First-principles data

| Formula | Symmetry | System | Functional | Remark | Result | measured |
|---|---|---|---|---|---|---|
| Zn5Pt5La2 | Pmmm, No. 47 | neutral La vacancy (VLa) (next to 6 Pt and 12 Zn), 24-atom cell | HSE06 | - | density of states within about 0.4 eV of the Fermi level 0.331 states/eV per atom | - |
| SnLaMg | P-62m, No. 189 | - | PBEsol | - | density of states within about 0.4 eV of the Fermi level 0.778 states/eV per atom | - |
| Ta2PtCoCu2Al2 | P-4m2 | - | PBEsol | - | density of states within about 0.4 eV of the Fermi level 0.381 states/eV per atom | - |
| TiV2Ir | F-43m | neutral Ir vacancy, 32-atom cell | r²SCAN+D3(BJ) | doubtful: the cells may be in different spin or electronic states, so their differences needn't come from the stated change | density of states within about 0.4 eV of the Fermi level 0.658 states/eV per atom; net spin moment of the cell 9.246 μB | - |
| TaNbIn | I4mm | neutral Nb-on-Ta antisite, 27-atom cell | PBEsol | - | density of states within about 0.4 eV of the Fermi level 0.827 states/eV per atom | - |
| SnGa3Ir4Ca2 | P-4m2, No. 115 | neutral Sn-on-Ir antisite (SnIr) (site 2 of 3), 30-atom cell | HSE06 | - | density of states within about 0.4 eV of the Fermi level 0.335 states/eV per atom | - |
| Ti4N2AsSb | P-6m2, No. 187 | - | HSE06 | - | density of states within about 0.4 eV of the Fermi level 0.355 states/eV per atom | - |
| BiSb2GaTe6 | P1, No. 1 | Se-for-Te substitution (SeTe) (site 2 of 6), 1 in 18 | HSE06 | doubtful: the cells may differ in a second way, such as a distortion that only some of them made, so their differences needn't come from the stated change | density of states within about 0.4 eV of the Fermi level 0.036 states/eV per atom | - |
| In3AlN2AsP | P1 | - | PBEsol | - | density of states within about 0.4 eV of the Fermi level 0.063 states/eV per atom; energy of mixing from In3AlN2As2 and In3AlN2P2 in the Pm structure 3.166 meV/atom | - |
| MgZr2In | I4/mmm | neutral H interstitial, 32-atom cell | r²SCAN+SOC | - | density of states within about 0.4 eV of the Fermi level 0.793 states/eV per atom | - |
| Ba3ScTi2O9 | P-3m1 | - | HSE06 | - | density of states within about 0.4 eV of the Fermi level 0.272 states/eV per atom; largest spin moment on one atom 0.179 μB | - |
| Au7GaSn2Sb2 | I4/mmm | neutral Au vacancy (10-fold site), 24-atom cell | r²SCAN | - | density of states within about 0.4 eV of the Fermi level 0.410 states/eV per atom | - |
| C15 Cr2Nb | Fd-3m, No. 227 | Ir-for-Nb substitution (IrNb), 1 in 8 | rev-vdW-DF2 | - | density of states within about 0.4 eV of the Fermi level 1.158 states/eV per atom | - |
| Zr4GeSi | P4/mcc | - | HSE06 | - | density of states within about 0.4 eV of the Fermi level 0.392 states/eV per atom | - |
| AlNb14Ti | P4/mmm, No. 123 | - | PBEsol | - | density of states within about 0.4 eV of the Fermi level 1.200 states/eV per atom | - |
| AgRuY2C | P4/mmm, No. 123 | Ta-for-Y substitution (TaY), 1 in 12 | r²SCAN+SOC | - | density of states within about 0.4 eV of the Fermi level 0.413 states/eV per atom | - |
| Mn7P4 | P-6m2, No. 187 | - | r²SCAN | - | density of states within about 0.4 eV of the Fermi level 0.508 states/eV per atom; spin polarisation near the Fermi level -16.89 %; largest spin moment on one atom 3.936 μB | - |
| Ir4NbLa2Ge3 | P-4m2, No. 115 | neutral Ge vacancy (VGe) (4-fold site), 30-atom cell | PBEsol | - | density of states within about 0.4 eV of the Fermi level 0.617 states/eV per atom | - |
| Au2Nb | P6/mmm, No. 191 | Sb-for-Nb substitution (SbNb), 11.1% Sb | HSE06 | - | density of states within about 0.4 eV of the Fermi level 0.380 states/eV per atom | - |
| Ni7Pd2Fe2Mn | P-4m2, No. 115 | Co-for-Pd substitution (CoPd), 1 in 8 | r²SCAN+rVV10 | - | density of states within about 0.4 eV of the Fermi level 0.533 states/eV per atom; spin polarisation near the Fermi level -47.26 %; net spin moment of the cell 65.12 μB; largest spin moment on one atom 3.876 μB | - |
| MoUN4 | P4/mmm, No. 123 | - | OFR2 | - | density of states within about 0.4 eV of the Fermi level 0.594 states/eV per atom | - |
| ReW3S7Se | P3m1, No. 156 | - | GFN1-xTB (tight binding) | - | density of states within about 0.4 eV of the Fermi level 0.284 states/eV per atom | - |
| Ni7Pd | P4/mmm, No. 123 | Cu-for-Ni substitution (CuNi) (site 2 of 4), 14.3% Cu | LDA | - | density of states within about 0.4 eV of the Fermi level 1.509 states/eV per atom; spin polarisation near the Fermi level -50.42 %; net spin moment of the cell 3.513 μB; largest spin moment on one atom 0.674 μB | - |
| GaMn2V | Fm-3m, No. 225 | - | LDA | doubtful | density of states within about 0.4 eV of the Fermi level 0.897 states/eV per atom; spin polarisation near the Fermi level -55.68 %; largest spin moment on one atom 1.508 μB | ordered moment = 1.28 μB (for Mn, with roughly 8% anti-site disorder, at 6 K, by neutron diffraction) |